Calculations on Hf2Mn3Ga (P63/mmc) with r²SCAN yield a formation energy per atom of -0.2 eV atom⁻¹.
Calculations on Rh3Sn (I4/mmm) with r²SCAN yield a unit cell dimension a of 3.998 angstrom and a lattice parameter c of 7.587 angstrom.
Calculations on a neutral Cd vacancy in Cd2Zn2SSe3 (Amm2) (32-atom cell, from the pure elements) with PET-OMat-S (machine-learned potential) yield a formation energy of 3.1 eV.
With SG4, we obtain for chalcopyrite BeCN2 (I-42d) a hole eff. mass (directional harmonic avg.) of 0.582 mₑ.
Calculations on a Hf dopant on a Bi site (Hf_{Bi}) in rhombohedral Na2InBiI6 (R3) (1 out of 4) with SCAN+rVV10 yield a cell spin magnetic moment of 1 μB and a maximum atom-resolved spin moment of 0.534 μB.
Calculations on a neutral missing Sn atom (v_{Sn}) (site 2 of 2) in trigonal SnSi5 (P3m1) (36 atoms per supercell) with r²SCAN yield a maximum host-atom displacement of 2.274 angstrom.
Calculations on orthorhombic Cu2CdSiS2Se2 (Fmm2) with HISS yield a theoretical smallest direct gap of 2.393 eV and a hole eff. mass (directional harmonic avg.) of 0.546 mₑ.
Calculations on a Te dopant on an Al site (Te_{Al}) in trigonal AgAlS2 (silver aluminum sulfide) (P3m1) (with 11.1% tellurium) with PBEsol yield a theoretical largest eigenvalue gap in the neighborhood of the Fermi level of 1.483 eV and a theoretical highest occupied to lowest unoccupied eigenvalue gap of 0.000 eV. In the lab, undoped AgAlS2 (I-42d) shows a band gap of 3.13 eV (single crystal, room-temperature gap).